Simulation summary

Formula & Space group & System & Theory & Remark & Result & lab value \\
\hline
KZnP (potassium zinc phosphide) & P6$_{3}$/mmc & Ge on the P site, 1 of 8 replaced & DFT-PBEsol & doubtful: the moment doesn't fit the electron count, so bands are partly filled on this k-mesh & calculated maximum bandgap in the neighbourhood of the Fermi energy 0.439 eV; calculated highest occupied to lowest unoccupied eigenvalue gap 0.000 eV & - \\
Al$_{4}$Ga$_{4}$Se$_{7}$S & P3m1 & - & r²SCAN+D3(BJ) & - & calculated maximum bandgap in the neighbourhood of the Fermi energy 1.409 eV; calculated highest occupied to lowest unoccupied eigenvalue gap 1.409 eV & - \\
wurtz-stannite Cu$_{2}$MgSiSe$_{4}$ & - & - & RS-DDH+SOC & - & calculated maximum bandgap in the neighbourhood of the Fermi energy 2.070 eV; calculated highest occupied to lowest unoccupied eigenvalue gap 2.070 eV & - \\
SnTiO$_{3}$ (tin titanium oxide) & P$\bar{1}$ & Bi on the Sn site, 1 of 6 replaced & DD-RSH-CAM & doubtful & calculated maximum bandgap in the neighbourhood of the Fermi energy 3.193 eV; calculated highest occupied to lowest unoccupied eigenvalue gap 3.193 eV & undoped SnTiO3 (R-3): band gap = 1.82 eV (powder, diffuse reflectance) \\
AgBaSbSe$_{3}$ & P2$_{1}$/m & - & DFT-PBEsol & - & calculated maximum bandgap in the neighbourhood of the Fermi energy 0.671 eV; calculated highest occupied to lowest unoccupied eigenvalue gap 0.671 eV & - \\
BaCu$_{2}$O$_{2}$ (barium copper oxide) & I4$_{1}$/amd & Ni on the Cu site, 1 of 12 replaced & vdW-DF & doubtful & calculated maximum bandgap in the neighbourhood of the Fermi energy 1.121 eV & - \\
KNaSr$_{2}$Cl$_{6}$ (potassium sodium strontium chloride) & R3 & Ba on the K site, 1 of 4 replaced & DFT-PBEsol & - & calculated maximum bandgap in the neighbourhood of the Fermi energy 4.945 eV; calculated highest occupied to lowest unoccupied eigenvalue gap 0.000 eV & - \\
TiSi7C8 & Cm & neutral C vacancy (site 1 of 8), 32-atom cell & r²SCAN+D3(BJ) & - & calculated maximum bandgap in the neighbourhood of the Fermi energy 1.019 eV; calculated highest occupied to lowest unoccupied eigenvalue gap 0.000 eV & - \\
Sr$_{2}$Bi$_{2}$O$_{5}$ (strontium bismuth oxide) & P2$_{1}$/m & - & DFT (r2SCAN) & - & calculated maximum bandgap in the neighbourhood of the Fermi energy 2.681 eV; calculated highest occupied to lowest unoccupied eigenvalue gap 2.681 eV & - \\
ScIn$_{2}$GaN$_{4}$ (scandium indium gallium nitride) & R3m & Mg on the In site (site 2 of 2), 1 of 8 replaced & r²SCAN+rVV10 & - & calculated maximum bandgap in the neighbourhood of the Fermi energy 1.887 eV; calculated highest occupied to lowest unoccupied eigenvalue gap 0.000 eV & - \\
Hg$_{3}$S$_{2}$Se & Cm & neutral Se vacancy, 36-atom supercell & hybrid DFT (HSE06) & - & calculated maximum bandgap in the neighbourhood of the Fermi energy 1.116 eV; calculated highest occupied to lowest unoccupied eigenvalue gap 1.116 eV & - \\
CdS (cadmium sulfide) & R3m & - & DD-r²SCANH & - & calculated maximum bandgap in the neighbourhood of the Fermi energy 2.699 eV; calculated highest occupied to lowest unoccupied eigenvalue gap 2.699 eV & CdS (wurtzite, P63mc): band gap = 2.42 eV (at Γ) \\
stannite ZnCu$_{2}$GeSe$_{4}$ & I$\bar{4}$2m & - & hybrid DFT (HSE06) & - & calculated maximum bandgap in the neighbourhood of the Fermi energy 0.815 eV; calculated highest occupied to lowest unoccupied eigenvalue gap 0.815 eV & ZnCu2GeSe4 (phase not stated): band gap = 1.57 eV (300 K, direct, average or recommended value) \\
double perovskite Sr2AlTaO6 & Fm-3m & In substituting for Sr, 25% In & DFT (LDA) & doubtful & calculated maximum bandgap in the neighbourhood of the Fermi energy 1.214 eV & - \\
orthorhombic perovskite NbKO$_{3}$ & - & neutral Nb on the K site, 30-atom supercell & hybrid DFT (HSE06) & doubtful: the moment doesn't fit the electron count, so bands are partly filled on this k-mesh & calculated maximum bandgap in the neighbourhood of the Fermi energy 2.196 eV; calculated highest occupied to lowest unoccupied eigenvalue gap 0.000 eV; total magnetic moment per cell 1.25 μ_B; maximum site-projected spin moment 0.628 μ_B & - \\
akimotoite (MgSiO3) & R-3 & - & DD-RSH-CAM & - & calculated maximum bandgap in the neighbourhood of the Fermi energy 10.49 eV; calculated highest occupied to lowest unoccupied eigenvalue gap 10.49 eV & MgSiO3 (enstatite, Pbca): band gap = 8.8 eV (300 K, normal-incidence specular reflectance) \\